DFT results

GaInSc₂O₆ (R3), uniaxial strain ∥ [11-20]: +2.4% by MACE-MPA-0 (machine-learned potential) → volume per atom 11.9 A^3/atom
SiSb (Fm-3m) by PET-OMat-S (machine-learned potential) → volume per atom 22.4 A^3/atom
Sn₂Ni₂CuAg₃ (P-4m2), -1.6% (001) biaxial strain by SevenNet-0 (machine-learned potential) → volume per atom 16.1 A^3/atom
RuCoGeSi (P4mm) by PBE → volume per atom 13.1 A^3/atom
NiCoRuSi₆ (P3m1), under an applied pressure of 20 GPa by PBE → volume per atom 12.5 A^3/atom
TiNb₂Hf₂C₅ (I4mm), under an applied pressure of 8 GPa by SCAN → volume per atom 11.1 A^3/atom
VLi₇As₄ (C2/c) by PBE → volume per atom 18.0 A^3/atom
FePd₂Co (P2/m) by PBEsol → volume per atom 13.0 A^3/atom
LaLuO3 (P3m1), -1% uniaxial strain along [0001] by PBEsol → volume per atom 14.2 A^3/atom
yuanjiangite (SnAu), uniaxial strain ∥ [11-20]: -2% by PBEsol → volume per atom 22.5 A^3/atom [experiment: unstrained SnAu (P63/mmc): volume 22.35 Å³/atom (diffraction)]
SnGeSi₁₄ (P-42m) by PET-OMAD-S (machine-learned potential) → volume per atom 20.9 A^3/atom
Mg2ZnO3 (P-3m1) by PBE → volume per atom 9.8 A^3/atom